Computed values

Task: estimate the r2SCAN+rVV10 result for Tl$_2$Sb$_3$Te$_6$ in C2/m.
Answer: current spin polarisation (positive for majority spin) 0.00 %, v$_F$ (rms) 4.12 10⁵ m/s, lowest plasma frequency ω$_p$ along any direction 2.41 eV, resistivity scaling figure of merit ρ$_0$ × λ 32.4 10⁻¹⁶ Ω m², resistivity times electron mean free path along the axis where the product is smallest 28.2 10⁻¹⁶ Ω m² and resistivity times electron mean free path along the axis where the product is largest 37.3 10⁻¹⁶ Ω m²

Q: What does r2SCAN+U give for SrCu(SeO$_3$)$_2$ in C2/c?
A: The V/N is 15 Å³ per atom.
Experimentally, SrCu(SeO3)2 (C2/c) has a volume of 15.26 Å³/atom (diffraction).

Task: estimate the r²SCAN result for Y$_2$Ir$_2$In in P4/mbm.
Answer: v$_F$ (rms) 4.47 10⁵ m/s, plasma energy along the a direction 3.05 eV, ħω_p,b 3.05 eV and c-axis plasma frequency 4.39 eV

Task: estimate the r²SCAN result for Sc$_3$Ir$_3$Ge$_2$B in P$\bar{6}$2m.
Answer: highest Γ-point phonon frequency without LO–TO splitting 433 1/cm

Task: estimate the the Bethe-Salpeter equation (on r2SCAN's bands) result for TlThF5 in P21/c.
Answer: BSE binding energy of the lowest singlet exciton 1.260 eV, singlet–triplet exchange splitting of the lowest exciton 636.8 meV, lowest bright exciton oscillator strength for optimally polarised light 10.1 per nm³, total oscillator strength per unit volume of the lowest-energy bright exciton 3.36 per nm³, energy spacing from the lowest singlet exciton (S$_1$) to the first nondark one 0.000 meV and first bright exciton energy above S$_1$ 0.000 meV

Q: What does r²SCAN give for Ba$_2$YAs$_3$ in C2/m?
A: The ρ$_{calc}$ is 5.00 g/cm^3, the energy above the convex hull of competing phases is 269 meV/atom, the cohesive energy (E$_{coh}$) is 4.00 eV/atom and the Fermi-level density of states is 1.15 per eV per atom.

Task: estimate the r2SCAN+rVV10 result for Ru5Rh4 in I4/mmm.
Answer: B$_0$ 321 GPa

Q: What does r²SCAN give for ScHfRh$_2$ in Fm$\bar{3}$m?
A: The V/N is 17 Å³ per atom.

Task: estimate the strained cells' stresses (r2SCAN+rVV10) result for AgCd2GaTe4 in I-42m.
Answer: longitudinal modulus used as AMSET input 66 GPa

Q: What does HSE06 give for LiLa$_4$CuO$_8$ in Cmmm?
A: The computed lowest direct bandgap is 2.81 eV, the ρ$_{calc}$ is 6.91 g/cm^3 and the energy above the convex hull of competing phases is 14 meV/atom.

Task: estimate the r²SCAN result for the Mg$_3$HfIr$_4$(100) surface in P4/mmm.
Answer: surface formation energy 2.1 J/m²

Task: estimate the r²SCAN result for NaLuTi$_2$O$_6$ in Pmn2$_1$.
Answer: V/N 11 Å³ per atom

Q: What does r2SCAN+U+rVV10 give for Ca$_2$Ni$_3$O$_8$ in C2/m?
A: The B$_0$ is 151 GPa.

Task: estimate the a photodiode's simulation (drift-diffusion, with HSE06's gap and AMSET on r2SCAN's bands) result for AlSiCN in Pca2$_1$ (wavelength: 405, thickness: 400, diameter: 20, bias: 0.8, gap: HSE06, bands: semilocal) (remark: for evenly absorbed light, since the calculation absorbs none).
Answer: photodiode 3 dB bandwidth 43.76 GHz and saturation current density J$_{sat}$ 17748.2 A/cm²

Q: What does G₀W₀@r2SCAN give for grossular (Ca$_3$Al$_2$Si$_3$O$_{12}$) (start: r²SCAN)?
A: The lowest direct QP gap from one-shot GW starting from r2SCAN is 8.63 eV and the difference between the direct and fundamental band gaps (G0W0 from r2SCAN) is 0.00 eV.

Q: What does r²SCAN give for Li$_4$YAs$_2$ in R$\bar{3}$m?
A: The B$_0$ is 52 GPa.

Q: What does G₀W₀@r2SCAN give for Ta2MoOs in Fm-3m?
A: The hot-electron lifetime at 2 eV (G0W0) is 19.1 fs, the inelastic mean free path (IMFP) of 2 eV electrons from G₀W₀ is 8.5 nm, the inelastic mean free path (IMFP) of 5 eV electrons from G₀W₀ is 1.4 nm, the G0W0 hole lifetime at 2 eV is 14.6 fs and the G0W0 hole inelastic mean free path at 2 eV is 6.5 nm.

Q: What does r²SCAN give for HfW2O8 in C2/c?
A: The magnetic moment per atom is 0.0 Bohr magnetons per atom.

Q: What does HSE06+D3 give for NaAlS2 in I-42d?
A: The magnetic moment per atom is 0.0 Bohr magnetons per atom.

Q: What does r2SCAN+rVV10, for the best-conducting or the mean polarisation give for BiIn$_2$Te$_3$ in Immm (remark: above a zero of ε1 at 1.86 eV that is too damped to count)?
A: The lowest plasmon energy for the electric field along the most conductive direction or averaged over directions is 14.48 eV.

Task: estimate the Boltzmann equation in r2SCAN result for MgFe2PdO6 in R3 (remark: without scattering by spins).
Answer: ratio of largest to smallest principal lattice thermal conductivity at 300 K from the phonon Boltzmann equation at the r²SCAN level 1.11, minimum over directions of the lattice thermal conductivity κ$_l$ at 300 K from r2SCAN Boltzmann transport 10.31 W m-1 K-1 and isotropic average of the lattice thermal conductivity tensor at 300 K (Boltzmann transport, r2SCAN meta-GGA) 10.68 W m-1 K-1

Q: What does r2SCAN+U give for FeAs$_2$O$_6$ in P$\bar{3}$1m?
A: The B$_0$ is 163 GPa.

Task: estimate the r²SCAN result for Zr$_3$Sb in I$\bar{4}$.
Answer: ρ$_{calc}$ 7.07 g/cm^3, energy above the convex hull of competing phases -18 meV/atom, cohesive energy (E$_{coh}$) 5.47 eV/atom and Fermi-level density of states 0.60 per eV per atom

Q: What does r2SCAN+U+rVV10 give for the La$_2$TiO$_5$(110) surface in Pnma?
A: The surface formation energy is 1.0 J/m².

Q: What does r²SCAN give for the SrMg$_2$Au$_4$(312) surface in I4/mmm?
A: The vacuum work function is 3.8 eV.

Task: estimate the r2SCAN, with independent particles result for Ba$_4$Ir$_3$O$_{10}$ in Cmce.
Answer: imaginary refractive index k of the film at 248 nm 0.64 and Re(ñ) of the film at 248 nm 2.73

Task: estimate the HSE06 result for CaIn2P2 in P63/mmc.
Answer: static dielectric constant κ 17

Task: estimate the r²SCAN result for ScMg$_2$Al in P4mm.
Answer: V/N 21 Å³ per atom

Task: estimate the r²SCAN result for La$_2$Hf$_2$O$_5$S$_2$ in I4/mmm.
Answer: κ$_{lat}$ along the a axis at 300 K from the phonon Boltzmann equation in r2SCAN 11.90 W m-1 K-1, lattice contribution to the thermal conductivity along b at 300 K (Boltzmann transport, r2SCAN meta-GGA) 11.90 W m-1 K-1, c-axis κ$_{lat}$ at 300 K from first-principles Boltzmann transport (r²SCAN) 4.86 W m-1 K-1, Λ$_{50}$ at 300 K (phonon BTE, r2SCAN) 61.2 nm, directionally averaged lattice thermal conductivity κ$_l$ at 300 K for a monoisotopic composition (Peierls–Boltzmann equation, r2SCAN) 9.58 W m-1 K-1 and relative weight of four-phonon processes in the scattering of heat-conducting phonons at 300 K (r2SCAN Boltzmann transport) 5.6 %

Q: What does r2SCAN+U give for Rb6Mn3Cl14 in P3?
A: The computed E$_{gap}$ is 0.6 eV.

Task: estimate the r2SCAN+rVV10 result for zinc azide in C2.
Answer: ΔH$_f$ 0.4 eV/atom
In experiments on Zn(N3)2 (phase not stated), the formation enthalpy is 52 kcal/mol, or 0.322 eV/atom (298.15 K).

Task: estimate the r²SCAN result for the (101) surface of CaZnBi2 in I4/mmm.
Answer: surface formation energy 0.4 J/m²